Computed values

1. GaCuKF6 in C2, #5: GGA-PBEsol net magnetization 0.11 μ_B/atom
2. Ag2Zn5V in I4/mmm, #139, in the unit cell of VAu5Ag2: r2SCAN meta-GGA (remark: doubtful) net magnetization 0.33 μ_B/atom
3. CsLiFeS2 in Cmme, spins 120° spiral: HSE06 hybrid DFT net magnetization 0.00 μ_B/atom
4. Ni2PdPtMn2 in P4/mmm, #123: DFT-LDA net magnetization 1.31 μ_B/atom
5. NiAl2Mn2Co3 in P-4m2, #115: r2SCAN meta-GGA net magnetization 1.13 μ_B/atom
6. ZrCrSi4C6 in Pmm2, -1% uniaxial strain along [001]: GGA-PBEsol net magnetization 0.05 μ_B/atom
7. Ni2CoTiGe2 in P4mm, #99, in the unit cell of TiPdNi2Ge2: PBEsol+SOC net magnetization 0.38 μ_B/atom
8. Pd5FeSb in P4/mmm, #123, uniaxial strain ε = -2.25% along [110]: HSE06 hybrid DFT net magnetization 0.00 μ_B/atom
9. Pt4NiAg in P4/mmm, spins alternating (001) planes: GGA-PBEsol net magnetization 0.00 μ_B/atom
10. AlB2-type CrB2 in P6/mmm, +1% biaxial strain in the (0001) plane: r2SCAN meta-GGA net magnetization 0.68 μ_B/atom
11. D019 GaFe3, uniaxial strain ε = +1% along [0001]: DFT-LDA net magnetization 1.50 μ_B/atom
12. Fe3Si2 in R-3m, #166: SCAN+rVV10 net magnetization 1.05 μ_B/atom
13. Pt8Co4Fe in C2/m, #12, external pressure of 8 GPa: HSE06 hybrid DFT net magnetization 1.14 μ_B/atom
14. MoKCs2Br6 in Fm-3m, #225: optPBE-vdW net magnetization 0.30 μ_B/atom
15. Fe3Rh in Pmmn, #59: GGA-PBEsol (remark: doubtful) net magnetization 0.23 μ_B/atom; vs lab value: Fe0.75Rh0.25 (alloy): saturation moment per atom 2.39 μB (0 K)
16. VMoW2Te8 in P3m1, #156: rev-vdW-DF2 net magnetization 0.07 μ_B/atom
17. manganese disulfide in P6_3mc, #186, -2.4% equibiaxial strain in (0001): optB88-vdW net magnetization 0.89 μ_B/atom
18. PrKS2 in R-3m, #166, -1.6% equibiaxial strain in (0001): GGA-PBEsol net magnetization 0.50 μ_B/atom
19. AuPt3Ce4 in Pmm2, #25, in the unit cell of La4Pt3Au: HSE06 hybrid DFT net magnetization 0.56 μ_B/atom
20. MnMgSi in P4/nmm, #129, uniaxial strain ε = +1.2% along [001]: MVS net magnetization 0.92 μ_B/atom
21. GaFeU in P-62m, #189: PBEsol+SOC net magnetization 0.12 μ_B/atom
22. Sn3Pu in Pm-3m, #221: HSE06 hybrid DFT (remark: not the ground state) net magnetization 1.39 μ_B/atom
23. UCuP2 in I4/mmm, +1.5% biaxial strain in the (001) plane: AM05 net magnetization 0.37 μ_B/atom; vs lab value: UCuP2 (I4/mmm): net moment 0.245 μB/atom (by magnetic measurements, on a single crystal)
24. L12-ordered PtFe3, uniaxial strain ε = +4.5% along [110]: r2SCAN meta-GGA net magnetization 2.32 μ_B/atom; vs lab value: unstrained Fe0.75Pt0.25 (Pm-3m): saturation moment per atom 2.15 μB